{"compound": "Co3Fe2Pd2", "space_group": "R3m, no. 160", "method": "SevenNet-0 (machine-learned potential)", "volume [Å³ per atom]": 12.7}
{"compound": "GdKSe2", "space_group": "R-3m, no. 166", "method": "r²SCAN", "volume [Å³ per atom]": 29.7}
{"compound": "hexagonal InGaO3", "space_group": "P63/mmc", "method": "r²SCAN", "volume [Å³ per atom]": 11.6, "observed": "volume 11.42 Å³/atom (diffraction)"}
{"compound": "NaCaLuF6", "space_group": "P3", "method": "PET-MAD-S 1.6 (machine-learned potential)", "volume [Å³ per atom]": 11.8}
{"compound": "C4H12F4O2Se2Sn2", "space_group": "P-1", "system": "at 0.5 GPa", "method": "rVV10", "volume [Å³ per atom]": 11.6}
{"compound": "Sc4Sb2GeP", "space_group": "P-3m1", "method": "HISS", "volume [Å³ per atom]": 22.5}
{"compound": "InPd4Sc2Zn", "space_group": "R-3m, no. 166", "system": "ε_biax = +1.5% in the (11-20) plane", "method": "PBEsol", "volume [Å³ per atom]": 16.5}
{"compound": "ZnSnSeTe", "space_group": "P3m1", "method": "LDA", "volume [Å³ per atom]": 27.8}